Compound & Symmetry & Case & Functional & Remark & Result & experiment \\
\hline
SrCu$_2$Se$_2$ & P$\bar{3}$m1 & - & HISS+SOC & - & mean atomic volume 21.4 Å^3/atom & - \\
ordered Sc$_{0.5}$In$_{0.5}$N & R$\bar{3}$m & - & PET-OMAD-S (machine-learned potential) & - & Hill-averaged shear modulus G$_H$ 102.8 GPa; Young's modulus (Voigt–Reuss–Hill average) 258.7 GPa; elastic tensor component C$_{11}$ 353.4 GPa; elastic tensor component C$_{12}$ 110.0 GPa; elastic tensor component C$_{13}$ 87.66 GPa; elastic tensor component C$_{33}$ 328.9 GPa & - \\
Ni2SnIn & P4/mmm & - & DFT-PBEsol & - & computed energy band gap 0.00 eV & - \\
ordered In$_{0.5}$Al$_{0.5}$P & P3m1 & uniaxial strain ε = -1.5% along [0001] & GW (G0W0@r2SCAN) & - & computed energy band gap 2.38 eV & In0.5Al0.5P (zincblende random alloy, F-43m): smallest direct gap = 2.6 eV (film, low-temperature optical absorption) \\
KCdP & P63/mmc & - & r2SCAN+rVV10+SOC & - & formation enthalpy -0.46 eV/atom & - \\
Ba2CdWO6 & I4/m & - & DFT-HSE06 & - & lattice constant a 5.887 Å; cell length c 8.398 Å; mass density 7.610 g/cm3; mean nearest-neighbour (NN) spacing 2.127 Å; minimum first-shell distance around Cd 2.278 Å; longest Cd bond length in the first coordination shell 2.284 Å & - \\
ZrTaSi$_2$O$_7$ & C2 & - & CHGNet 0.3.0 (machine-learned potential) & without LO-TO splitting & ω$_{max}$(Γ) 1014 cm^-1 & - \\
In$_4$AlP$_4$Bi & Imm2 & - & mBEEF & doubtful: it includes the strain energy of another functional's geometry & formation enthalpy -0.28 eV/atom & - \\
Ag$_4$SrSb$_2$ & R$\bar{3}$m & - & DFT-HSE06 & - & mean atomic volume 23.8 Å^3/atom & volume = 23.19 Å³/atom (295 K, diffraction) \\
Pt$_3$GeSi$_2$ & C222 & - & HSE12s & doubtful & mean atomic volume 15.9 Å^3/atom & - \\
CaMgS$_2$O$_8$ & P$\bar{3}$m1 & - & DFT-PBEsol & - & formation enthalpy -2.18 eV/atom & - \\
FeCo$_4$Pd & P2/m & - & PET-OMat-S (machine-learned potential) & - & formation enthalpy 0.04 eV/atom & - \\
BeCd$_2$STe$_2$ & Cm & - & DFT-PBEsol & - & bulk modulus K 53 GPa & - \\
Ni3Al & Fm-3m & - & DFT-r2SCAN & - & mean atomic volume 11.0 Å^3/atom & - \\
PdCuSbO & P4/nmm & - & WC & - & density of states within about 0.2 eV of the Fermi energy 0.541 states/eV per atom & - \\
TiTaWRh & F-43m & - & rSCAN & - & mean Fermi speed 3.866 10⁵ m/s & - \\
Rb$_2$TeBr$_4$I$_2$ & I4/m & - & DFT-HSE06 & - & Debye temperature from elastic constants 91.61 K & - \\
In$_5$Al$_2$As$_5$Sb$_2$ & R3m & - & PET-MAD-S 1.6 (machine-learned potential) & - & bulk modulus K 54 GPa & - \\
ordered Ba$_{0.875}$Sr$_{0.125}$O & P$\bar{6}$m2 & - & DFT-PBEsol & - & hole conductivity effective mass (directional harmonic mean) 0.920 m0; Hill-averaged shear modulus G$_H$ 31.08 GPa; Young's modulus (Voigt–Reuss–Hill average) 82.24 GPa; maximum phonon frequency at Γ (simulation cell) 435.3 cm^-1; alloy formation enthalpy from the P63/mmc parent compounds BaO and SrO 9.581 meV/atom; Poisson's ratio (Voigt–Reuss–Hill average) 0.323 & - \\
Sr$_2$Nb$_2$O$_7$ & Cmc2$_1$ & - & DFT-r2SCAN & - & mean atomic volume 13.9 Å^3/atom & volume = 13.58 Å³/atom (diffraction) \\
zinc-blende ZnO & - & - & r2SCAN+D3(BJ) & - & mean atomic volume 11.8 Å^3/atom & ZnO (P63mc): volume = 11.90 Å³/atom (293 K, diffraction) \\
GaNbO$_4$ & I$\bar{4}$ & - & DFT-r2SCAN & - & computed energy band gap 5.63 eV & - \\
CsAlTe$_2$ & C2 & - & DFT-r2SCAN & doubtful; without LO-TO splitting & ω$_{max}$(Γ) 366 cm^-1 & - \\
Al$_3$NPAs & Imm2 & (001) biaxial strain, ε = -3% & DFT-HSE06 & - & computed direct band gap 0.743 eV & - \\
TiIrAgCu & F$\bar{4}$3m & cell parameters taken from TiIrPdCu & r2SCAN+SOC & - & computed energy band gap 0.00 eV & - \\
Na$_2$CuAg$_3$Cl$_6$ & C2 & - & PET-OMat-S (machine-learned potential) & doubtful: the cell and its end members may not have kept one structure & alloy formation enthalpy from the P$\bar{4}$m2 parent compounds CuAgCl$_2$ and NaAgCl$_2$ -0.866 meV/atom & - \\
Al2BPAs2 & P3m1 & - & DFT-PBEsol & - & transverse sound velocity v$_t$ of the polycrystalline aggregate 3.585 km/s; Debye temperature from elastic constants 445.3 K & - \\
NaBiHf2O6 & Imm2 & +1% uniaxial strain along [001] & vdW-DF3-opt1 & - & mean atomic volume 13.2 Å^3/atom & - \\
MnV$_3$Se$_8$ & P$\bar{3}$m1 & - & DFT-HSE06 & doubtful: it includes the strain energy of another functional's geometry & formation enthalpy -0.78 eV/atom & - \\
NbPd$_3$Zn$_2$ & P4/mmm & - & GAM & - & computed energy band gap 0.00 eV & - \\
CaLa$_2$HfO$_6$ & R3 & - & HSE06+BSE & doubtful & E$_B$ of the lowest-lying direct exciton 0.860 eV; energy of the first bright exciton 5.474 eV; real part of the complex refractive index at 589 nm with excitonic effects 2.102 & - \\
Ga$_6$AsP$_3$Sb$_2$ & P1 & - & DFT-PBEsol & - & lowest zone-centre optic mode frequency (negative when imaginary) 56.53 cm^-1 & - \\